Calculations on monoclinic Gd$_{2}$MgB$_{4}$O$_{10}$ (space group P2$_{1}$/c, monoclinic) with r²SCAN+U ΔSCF, scaled to measurement yield an estimated energy of the first Ce³⁺ 4f–5d absorption band of 3.27 eV.
With PBEsol ΔSCF, scaled to measurement, we obtain for monazite-type YPO$_{4}$ an estimated energy of the first Ce³⁺ 4f–5d absorption band of 4.48 eV.
With r²SCAN+U ΔSCF, scaled to measurement, we obtain for trigonal Li$_{2}$SrSiO$_{4}$ (space group P3$_{1}$21, trigonal) an estimated energy of the first Ce³⁺ 4f–5d absorption band of 3.30 eV.
With PBEsol ΔSCF, scaled to measurement, we obtain for KGdO2 (space group R-3m) an estimated energy of the first Ce³⁺ 4f–5d absorption band of 2.50 eV.
Calculations on hexagonal Rb$_{3}$GdSc$_{2}$O$_{6}$ (space group P6$_{3}$/mcm, hexagonal) with PBEsol ΔSCF, scaled to measurement yield an estimated energy of the first Ce³⁺ 4f–5d absorption band of 2.10 eV.
With r²SCAN+U ΔSCF, scaled to measurement, we obtain for orthorhombic Ba$_{5}$(BO$_{3}$)$_{3}$Br (space group C222$_{1}$, orthorhombic) an estimated energy of the first Ce³⁺ 4f–5d absorption band of 3.45 eV.
With r²SCAN+U ΔSCF, scaled to measurement, we obtain for monoclinic Li$_{4}$Ca$_{3}$Si$_{2}$N$_{6}$ (space group C2/m, monoclinic) an estimated energy of the first Ce³⁺ 4f–5d absorption band of 2.29 eV.
With r²SCAN+U ΔSCF, scaled to measurement, we obtain for tetragonal Ca$_{3}$Al$_{2}$Hf$_{2}$SiO$_{12}$ (space group I4$_{1}$/acd, tetragonal) (site: Ca2) an estimated energy of the first Ce³⁺ 4f–5d absorption band of 2.97 eV.
With r²SCAN+U ΔSCF, scaled to measurement, we obtain for sodalite-type Sr$_{4}$Al$_{6}$O$_{12}$Se an estimated energy of the first Ce³⁺ 4f–5d absorption band of 3.80 eV.
With r²SCAN+U ΔSCF, scaled to measurement, we obtain for tetragonal La$_{12}$Sc$_{8}$Al$_{11}$BO$_{48}$ (space group I$\bar{4}$, tetragonal) an estimated energy of the first Ce³⁺ 4f–5d absorption band of 2.19 eV.
Calculations on orthorhombic CaLu$_{2}$O$_{4}$ (space group Pnma, orthorhombic) with PBEsol ΔSCF, scaled to measurement yield an estimated energy of the first Ce³⁺ 4f–5d absorption band of 2.82 eV.
With PBEsol ΔSCF, scaled to measurement, we obtain for LiCa4B3N6 (space group Im-3m) an estimated energy of the first Ce³⁺ 4f–5d absorption band of 2.65 eV.